formula & symmetry & case & theory & remark & result & experimental value \\
\hline
Al$_3$P$_2$As & Cm & - & GGA-PBEsol & doubtful & effective mass of electrons 0.31 m_e & - \\
SnMnO3 & R-3 & on the lattice of CoMnO3 & GGA-PBEsol & - & average nearest-neighbor distance ⟨d$_{NN}$⟩ 1.917 Å; mean bond length between the Sn site and its 6 nearest neighbours 2.179 Å & - \\
beta-BiI & C2/m & +1.5% uniaxial strain along [100] & PET-OMat-S+D3(BJ) (machine-learned potential) & - & volume per atom 39.6 Å3/atom & unstrained BiI (C2/m): volume = 39.78 Å³/atom (diffraction) \\
WC-type NbN & P-6m2 & - & SevenNet-0 (machine-learned potential) & - & volume per atom 11.1 Å3/atom & volume = 10.44 Å³/atom (diffraction) \\
WSeTe & - & isolated sheet, +1% uniaxial strain along a shortest lattice vector & GGA-PBEsol & - & EA 3.48 eV & - \\
BiTaO$_4$ & I4$_1$/a & - & HSE06@PBE & - & calculated minimum direct energy gap 4.983 eV & BiTaO4 (P-1): band gap = 3.06 eV (powder, UV-vis diffuse reflectance) \\
MgCd$_2$O$_3$ & P-3m1 & +2% biaxial strain in the (0001) plane, other dimensions held & HSE06@PBE & - & calculated band-gap energy 1.70 eV & - \\
Ga$_3$PAs$_2$ & Cc & +2.25% biaxial strain in the (010) plane, other dimensions held & PBE0@PBE & - & calculated band-gap energy 1.85 eV & - \\
cubic Si$_3$N$_4$ & - & - & vdW-DF & - & volume per atom 8.7 Å3/atom & Si3N4 (P63/m): volume = 10.42 Å³/atom (diffraction) \\
ordered Mg$_{0.5}$Cd$_{0.5}$S & R-3m & -2.4% uniaxial strain along [11-20] & GGA-PBE & - & volume per atom 19.1 Å3/atom & - \\
ordered Cd$_{0.2}$Hg$_{0.2}$Zn$_{0.6}$S & R3m & +1.6% biaxial strain in the (0001) plane & HSEsol & - & calculated band-gap energy 1.67 eV & - \\
ordered Sn$_{0.5}$Si$_{0.5}$O$_2$ & Imm2 & at 7.5 GPa & GGA-PBE & - & effective mass of electrons 0.56 m_e & - \\
ordered Mg$_{0.5}$Cd$_{0.5}$Te & P3m1 & -1.5% biaxial strain in the (0001) plane & GGA-PBEsol & without LO-TO splitting & highest Γ-point phonon frequency 252 cm^-1 & - \\
W$_3$VS$_8$ & Pmm2 & - & GFN1-xTB (tight binding) & - & B$_0$ 55 GPa & - \\
InAlO3 & R3c & -1% biaxial strain in the (0001) plane & GGA-PBE & - & a 5.147 Å; unit cell dimension c 13.61 Å; density 6.057 g/cm^3; average nearest-neighbor distance ⟨d$_{NN}$⟩ 1.940 Å; shortest In nearest-neighbour distance 2.116 Å; maximum first-shell bond length around indium 2.292 Å & - \\
Pb$_3$S$_2$Se & I4/mmm & +1.6% biaxial strain in the (001) plane & GGA-PBE & - & lattice strain Δd/d$_0$ of the (001) planes -0.387 % & - \\
15R-ZnS & R3m & +2.25% shear strain between [11-20] and [1-100] & GGA-PBEsol & - & calculated band-gap energy 2.06 eV & unstrained ZnS (β, zincblende, F-43m): band gap = 3.84 eV \\
MgZnSe2 & P-4m2 & -0.5% biaxial strain in the (100) plane & LAK & - & effective mass of electrons 0.19 m_e & - \\
ordered Mg$_{0.5}$Zn$_{0.5}$Si$_2$O$_5$ & Amm2 & - & GGA-PBE & - & effective mass of electrons 0.41 m_e & - \\
W$_3$TiS$_4$Se$_4$ & P-6m2 & - & PBE+D3(BJ) & - & formation enthalpy -0.83 eV/atom & - \\
MgI$_2$ & - & isolated sheet & GGA-PBEsol & - & EA 2.78 eV & - \\
ordered K$_{0.5}$Li$_{0.5}$Br$_{0.5}$I$_{0.5}$ & R3m & at 1.5 GPa & GGA-PBE & doubtful & hole effective mass m$_h$* harmonically averaged over directions 0.889 m_e & - \\
Y$_2$PtZn & P4/mmm & +1% biaxial strain in the (001) plane, other dimensions held & r²SCAN & - & lowest optical phonon frequency at Γ (imaginary shown as negative) 81.20 cm^-1 & - \\
ordered SnS$_{0.25}$Se$_{0.25}$Te$_{0.5}$ & Pmm2 & - & PET-MAD-S 1.6 (machine-learned potential) & without LO-TO splitting & highest Γ-point phonon frequency 183 cm^-1 & - \\
quartz (SiO$_2$) & P3$_2$21 & +2% biaxial strain in the (0001) plane & GGA-PBE & - & ΔE vs. the undeformed cell 2.008 meV/atom; mean in-plane stress (negative in compression) 1.527 GPa & - \\
Lu$_2$AsPO$_8$ & I-4m2 & +1.6% biaxial strain in the (100) plane & PBE0@PBE & - & calculated minimum direct energy gap 6.871 eV & - \\
HfZrGe2O8 & I-4m2 & - & HSE06@PBE & - & calculated minimum direct energy gap 5.983 eV & - \\
ordered Ge$_{0.625}$Sn$_{0.375}$ & Pm & - & r²SCAN & - & density of states N(E) averaged over approximately E$_F$ ± 0.2 eV 0.033 states/eV per atom & - \\
MnCdTe2 & R3m & spins alternating (0001) planes & GGA-PBE & - & total magnetic moment per atom 0.00 μ_B/atom & - \\
BiSbSeTe$_2$ & R3m & - & PET-OMat-S+D3(BJ) (machine-learned potential) & - & lowest optical phonon frequency at Γ (imaginary shown as negative) 45.94 cm^-1 & - \\
ordered GeS$_{0.5}$Se$_{0.5}$ & - & isolated sheet, +2% biaxial strain in its plane & GGA-PBEsol & - & ΔE vs. the undeformed cell 5.487 meV/atom; mean in-plane stress (σ$_{xx}$ + σ$_{yy}$)/2 (negative in compression) 1.218 N/m & - \\
HfTa$_2$MoC$_4$ & Pmm2 & - & r²SCAN & - & volume per atom 11.2 Å3/atom & - \\